First-principles data

At the GGA-PBEsol level, Cd$_2$OTe (I$\bar{4}$2d) shows a volume of 23.3 Å³/atom.
According to optB88-vdW, ScGe$_2$SbSe$_5$ (P3m1) has a density of states within about 0.2 eV of the Fermi level of 0.212 states/eV per atom.
According to r²SCAN, Cd$_6$S$_4$TeSe (Cm) has a static dielectric constant of 9.6.
At the PET-MAD-S 1.6 (machine-learned potential) level, WVN$_2$ (P$\bar{6}$) shows a formation energy of -0.86 eV/atom.
According to HSE, InGaCdO4 (R3m) (on the lattice of InGaZnO4) has a computed smallest direct gap of 2.694 eV.
According to DD-RSH-CAM, RbNaI$_2$O$_6$ (Pm) has a computed band gap of 4.52 eV.
According to PET-OMat-S (machine-learned potential), Al3TiRh4 (P4/mmm) has a lowest optical phonon at the zone centre (negative if imaginary) of 115.1 cm⁻¹.
According to MACE-MPA-0 (machine-learned potential), TaNb$_3$As$_2$P$_2$ (Cm) (-3.6% biaxial strain in the (001) plane, other dimensions held) has an energy relative to the unstrained cell of 73.81 meV/atom and a mean in-plane stress, positive in tension of -22.66 GPa.
At the PET-OMat-S (machine-learned potential) level, Mo (+1% uniaxial strain along [110]) shows a volume of 15.8 Å³/atom. In the lab, unstrained Mo (Im-3m) shows a volume of 15.57 Å³/atom (diffraction).
According to HSE, TlCu$_3$S$_2$ (C2/m) has a lowest optical phonon at the zone centre (negative if imaginary) of -25.17 cm⁻¹.
According to GGA-PBEsol, Au2TlBiCl6 (R-3) has a density of 5.548 g/cm³, a mean distance to the nearest neighbour of 2.518 Å, a lattice constant a of 7.054 Å, a lattice constant c of 21.25 Å and a mean distance from Au to its 6 nearest neighbours of 3.141 Å.
According to MACE-MPA-0 (machine-learned potential), SrCa$_2$Zn$_2$P$_4$ (C2/m) has a bulk modulus of 60 GPa.
According to MS0, pyrochlore-type Sc$_2$Si$_2$O$_7$ has a computed band gap of 4.57 eV.
According to MACE-MPA-0 (machine-learned potential), LaZnAl$_3$ (I$\bar{4}$m2) has a formation energy of -0.40 eV/atom.
At the HSE level, 2H-WTe$_2$ (remark: doubtful: the k-points may have missed a band edge, or a crossing of bands) shows a computed band gap of 1.27 eV. Experimentally, WTe2 (6-layer polytype, Pmn21) has a band gap of 0.03 eV (film, doped, 2 layers, 10 K, ARPES).
According to LDA, CdPbO$_3$ (R$\bar{3}$) (on the lattice of CdSnO3) has a lowest optical phonon at the zone centre (negative if imaginary) of 89.80 cm⁻¹.
According to r2SCAN+rVV10, GeSn$_2$S$_2$Se$_4$ (P3m1) has a lowest optical phonon at the zone centre (negative if imaginary) of 19.46 cm⁻¹.
According to PBEsol+D3(BJ), HgTe (C222) has a density of states within about 0.4 eV of the Fermi level of 0.082 states/eV per atom.
According to HISS, RhAlCu$_4$ (P4/mmm) has a density of states within about 0.2 eV of the Fermi level of 0.267 states/eV per atom.
According to SevenNet-l3i5 (machine-learned potential), YScAg (I4mm) has a bulk modulus of 43 GPa.
According to HSE, Hf$_2$MoIn (P4/mmm) (at 6 GPa) has a volume of 19.2 Å³/atom.
According to rVV10, MnS$_2$ (R$\bar{3}$m) (remark: without LO-TO splitting) has a highest zone-center phonon of 341 cm-1. Measurements on MnS2 (pyrite, Pa-3) find a highest zone-centre phonon of 480 cm⁻¹ (powder, Raman scattering in diamond anvil cell).
At the LDA level, AgCuZnSiSe$_4$ (I$\bar{4}$) shows a volume of 21.5 Å³/atom.
At the GGA-PBEsol level, Hf$_2$Ti$_3$Rh (R$\bar{3}$m) shows a computed band gap of 0.00 eV.